1. cubic perovskite NaNbO3: DFT (PBE) mass density 4.324 g/cm^3, avg. NN distance rNN 2.154 Å, a-axis lattice constant 3.978 Å, minimum nearest-neighbour distance for Nb 1.989 Å [measured: a = 3.949 Å (cubic perovskite); NaNbO3 (Pbcm): density = 4.57 g/cm³ (theoretical (X-ray) density)]
2. ordered Si0.5Ge0.5 (Cm, monoclinic): DFT (PBEsol) mass density 3.929 g/cm^3, avg. NN distance rNN 2.376 Å, a-axis lattice constant 7.841 Å, lattice parameter b 7.838 Å, c-axis length 6.787 Å, conventional-cell β 125.3 degrees
3. Zr4PdPt3Si4 (Pm, monoclinic): DFT (PBE) mass density 9.769 g/cm^3, avg. NN distance rNN 2.588 Å, a-axis lattice constant 6.648 Å, lattice parameter b 3.923 Å, c-axis length 7.619 Å, conventional-cell β 90.09 degrees
4. PbHgS2 (Amm2, orthorhombic): rev-vdW-DF2 mass density 7.916 g/cm^3, avg. NN distance rNN 2.705 Å, a-axis lattice constant 3.896 Å, lattice parameter b 3.789 Å, c-axis length 13.41 Å, average nearest-neighbor distance at the 5-coordinate Hg site 2.762 Å
5. Fe2Ge3 (P-4c2, tetragonal): DFT (r2SCAN) mass density 8.187 g/cm^3, avg. NN distance rNN 2.305 Å, a-axis lattice constant 5.485 Å, c-axis length 8.887 Å, first-shell ⟨d⟩ at the Fe site 2.409 Å [measured: a = 5.585, c = 8.94 Å]
6. Na2PdAgF6 (Fm-3m, cubic): DFT (PBEsol) mass density 4.046 g/cm^3, avg. NN distance rNN 2.251 Å, a-axis lattice constant 8.501 Å, average nearest-neighbor distance at the 12-coordinate Na site 3.007 Å
7. ordered In0.5Al0.5P (F-43m, cubic): DFT (PBE) mass density 3.597 g/cm^3, avg. NN distance rNN 2.440 Å, a-axis lattice constant 11.46 Å
8. Bi2O3 (R-3c, rhombohedral): DFT (PBEsol) mass density 9.699 g/cm^3, avg. NN distance rNN 2.277 Å, a-axis lattice constant 6.304 Å, average nearest-neighbor distance at the 6-coordinate Bi site 2.383 Å [measured: Bi2O3 (α (bismite), P21/c): density = 9.371 g/cm³ (298 K, X-ray density)]
9. In2PAs (R3m): DFT (PBE) mass density 4.974 g/cm^3, avg. NN distance rNN 2.607 Å, a-axis lattice constant 4.293 Å, c-axis length 21.05 Å, average nearest-neighbor distance at the 4-coordinate As site 2.656 Å
10. ordered Cd0.5Mg0.5S0.5Se0.5 (Cm, monoclinic): DFT (PBE) mass density 3.896 g/cm^3, avg. NN distance rNN 2.525 Å, a-axis lattice constant 15.49 Å, lattice parameter b 4.224 Å, c-axis length 10.03 Å, conventional-cell β 105.2 degrees
11. ordered PbTe0.5Se0.5 (Pmc21, orthorhombic): rVV10 mass density 7.694 g/cm^3, avg. NN distance rNN 3.084 Å, a-axis lattice constant 4.545 Å, lattice parameter b 4.546 Å, c-axis length 12.97 Å, average nearest-neighbor distance at the 3-coordinate Pb site 3.163 Å
12. ordered Al0.25In0.25Ga0.5P0.75As0.25 (Ima2, orthorhombic): DFT (PBEsol) mass density 4.228 g/cm^3, avg. NN distance rNN 2.401 Å, a-axis lattice constant 7.925 Å, lattice parameter b 7.914 Å, c-axis length 11.25 Å